Simulation summary

According to r2SCAN, scandium silicide (Sc₂Si) [I4/mcm, tetragonal] has an electronic density of states near the Fermi level (within about 0.2 eV) of 1.363 states/eV per atom.
In experiments on W (Im-3m), the product of resistivity and mean free path is 10.1 10⁻¹⁶ Ω m² (film, by Fuchs' model, Fuchs-Sondheimer fit of resistivity against thickness). In experiments on unstrained W (Im-3m), the plasma energy is 6.2 eV (295 K, Drude fit). According to MS2, W (tungsten) [Im3̄m, cubic] (+2.25% uniaxial strain along [110], other dimensions held) has an electronic density of states near the Fermi level (within about 0.2 eV) of 0.454 states/eV per atom, a Fermi-surface average of vF of 7.990 10⁵ m/s, an unscreened plasma energy averaged over polarisation directions of 7.369 eV and a bulk resistivity × MFP, directional mean of 8.725 10⁻¹⁶ Ω m².
At the LDA level, AgAl₂IO₃ [Cm, monoclinic] shows an electronic density of states near the Fermi level (within about 0.2 eV) of 0.080 states/eV per atom.
According to vdW-DF-cx, TaNTe [R-3m] has an electronic density of states near the Fermi level (within about 0.2 eV) of 0.304 states/eV per atom.
According to r2SCAN, B20 nickel monosilicide (-3% biaxial strain in the (001) plane, other dimensions held) has an electronic density of states near the Fermi level (within about 0.2 eV) of 0.278 states/eV per atom, an E_strained − E_unstrained of 29.10 meV/atom and a half-trace of the in-plane stress tensor (compression negative) of -14.97 GPa.
According to r2SCAN+SOC, SnSi3CGe3 [R3m] has an electronic density of states near the Fermi level (within about 0.2 eV) of 0.023 states/eV per atom.
According to HSEsol, the Hf-Zn-Ga compound HfZn₃Ga₃ [R3̄m, rhombohedral] (on the lattice of VZn3Ga3) has an electronic density of states near the Fermi level (within about 0.2 eV) of 0.200 states/eV per atom.
According to r2SCAN, LaZrCo2Si2 [P-3m1] has an electronic density of states near the Fermi level (within about 0.2 eV) of 0.727 states/eV per atom.
At the r2SCAN+SOC level, the Nb-Al compound NbAl₄ [R3̄m, rhombohedral] shows an electronic density of states near the Fermi level (within about 0.2 eV) of 0.491 states/eV per atom.
At the HSE06 level, the Ti-Re compound TiRe [Pm3̄m, cubic] shows an electronic density of states near the Fermi level (within about 0.2 eV) of 0.674 states/eV per atom and a Fermi-surface average of vF of 6.753 10⁵ m/s.
At the GFN1-xTB (tight binding) level, TiMoSSe3 [P3m1] (remark: doubtful: it relaxed to a cell whose proportions differ from the given one's by over 8%) shows an electronic density of states near the Fermi level (within about 0.2 eV) of 0.695 states/eV per atom.
At the LDA level, Ta2WRu [Fm-3m] (remark: doubtful) shows an electronic density of states near the Fermi level (within about 0.2 eV) of 0.472 states/eV per atom and a Fermi-surface average of vF of 3.330 10⁵ m/s.
According to HSE12s, VS (vanadium monosulfide) [Cm, monoclinic] (remark: doubtful: a missing or small moment may come from starting with too little spin, or none) has an electronic density of states near the Fermi level (within about 0.2 eV) of 0.207 states/eV per atom and a Fermi-surface average of vF of 2.272 10⁵ m/s.
According to r2SCAN, the Ca-Au-Cu compound Ca₄AuCu [I422, tetragonal] (+1% biaxial strain in the (001) plane) has an electronic density of states near the Fermi level (within about 0.2 eV) of 0.688 states/eV per atom, an E_strained − E_unstrained of 1.323 meV/atom and a half-trace of the in-plane stress tensor (compression negative) of 0.688 GPa.
According to r2SCAN, LuHfN [P-6m2] has an electronic density of states near the Fermi level (within about 0.2 eV) of 0.347 states/eV per atom.
At the HSE06 level, the Cr-Ru compound CrRu₃ [Pm3̄m, cubic] shows an electronic density of states near the Fermi level (within about 0.2 eV) of 0.666 states/eV per atom and a Fermi-surface average of vF of 7.367 10⁵ m/s.
According to HSE06, the W-Mo compound WMo₃ [Immm, orthorhombic] has an electronic density of states near the Fermi level (within about 0.2 eV) of 0.419 states/eV per atom and a Fermi-surface average of vF of 8.248 10⁵ m/s.
At the OFR2 level, the Ti-Cu-In-Ga compound Ti₂Cu₂InGa [P6̄m2, hexagonal] (on the lattice of Ti2Pd2InGa) shows an electronic density of states near the Fermi level (within about 0.2 eV) of 0.850 states/eV per atom.
According to r2SCAN, KBaRu2O6 [Pmmm] has an electronic density of states near the Fermi level (within about 0.2 eV) of 0.284 states/eV per atom, a spin polarisation in the vicinity of the Fermi level of 11.07 % and a maximum site-projected spin moment of 1.398 Bohr magnetons.
According to r2SCAN+SOC, MgFeO2 [I41/amd] has an electronic density of states near the Fermi level (within about 0.2 eV) of 0.350 states/eV per atom, a maximum site-projected spin moment of 3.653 Bohr magnetons and a max. abs. orbital moment on a single atom of 0.059 Bohr magnetons.
According to optB86b-vdW, S₃Se₂TeZr₃ [P3m1, trigonal] (-2.4% biaxial strain in the (0001) plane) has an electronic density of states near the Fermi level (within about 0.2 eV) of 0.235 states/eV per atom, an E_strained − E_unstrained of 12.57 meV/atom and a half-trace of the in-plane stress tensor (compression negative) of -3.469 GPa.
According to HSE06, PSi₂Zr₆ [P6̄2m, hexagonal] (on the lattice of Zr6Al2P) has an electronic density of states near the Fermi level (within about 0.2 eV) of 0.291 states/eV per atom.
At the HSE06 level, the Ba-Ni-Cd compound BaNi₂Cd [R3̄m, rhombohedral] (on the lattice of BaRh2Cd) shows an electronic density of states near the Fermi level (within about 0.2 eV) of 0.450 states/eV per atom and a Fermi-surface average of vF of 6.624 10⁵ m/s.
According to PBEsol, Sc2Pd2CuAu [Amm2] has an electronic density of states near the Fermi level (within about 0.2 eV) of 0.600 states/eV per atom.
At the r2SCAN level, LaNO₂Sc₂ [P3̄m1, trigonal] shows an electronic density of states near the Fermi level (within about 0.2 eV) of 0.183 states/eV per atom, an unscreened plasma energy averaged over polarisation directions of 3.769 eV, a free-carrier plasma energy in the ab plane of 4.142 eV, a free-carrier plasma energy in the c direction of 2.882 eV, a bulk resistivity × MFP, directional mean of 23.26 10⁻¹⁶ Ω m² and an in-plane ρ0 × λ (⊥ c) of 20.26 10⁻¹⁶ Ω m².
At the r2SCAN+rVV10 level, Hf3C2 [R-3m] shows an electronic density of states near the Fermi level (within about 0.2 eV) of 0.468 states/eV per atom.
According to r2SCAN, Sc3Sb2Se [Immm] (-2.4% uniaxial strain along [100]) has an electronic density of states near the Fermi level (within about 0.2 eV) of 0.362 states/eV per atom, an E_strained − E_unstrained of 4.262 meV/atom and a tension-positive uniaxial stress of -2.440 GPa.
At the r2SCAN level, hafnium zirconium titanium phosphide (HfZrTi₂P₂) [I4mm, tetragonal] shows an electronic density of states near the Fermi level (within about 0.2 eV) of 0.442 states/eV per atom, a shear modulus (VRH average) of 94.14 GPa, an E_Hill of 236.6 GPa, an elastic stiffness c11 of 249.5 GPa, an elastic stiffness c12 of 138.3 GPa and an elastic stiffness c13 of 91.50 GPa.
According to LDA, SrCo2Al3 [P6/mmm] (remark: doubtful) has an electronic density of states near the Fermi level (within about 0.2 eV) of 0.714 states/eV per atom.
At the vdW-DF3-opt2 level, HfIrCu2 [P4/mmm] (on the lattice of HfIrRh2) shows an electronic density of states near the Fermi level (within about 0.2 eV) of 0.738 states/eV per atom and a Fermi-surface average of vF of 3.465 10⁵ m/s.
According to r2SCAN, L13 CuPt₃ has an electronic density of states near the Fermi level (within about 0.2 eV) of 0.789 states/eV per atom, an unscreened plasma energy averaged over polarisation directions of 7.494 eV and a bulk resistivity × MFP, directional mean of 6.024 10⁻¹⁶ Ω m².
According to r2SCAN+SOC, In3Al2N3As2 [R3m] (at 1.5 GPa) has an electronic density of states near the Fermi level (within about 0.2 eV) of 0.113 states/eV per atom.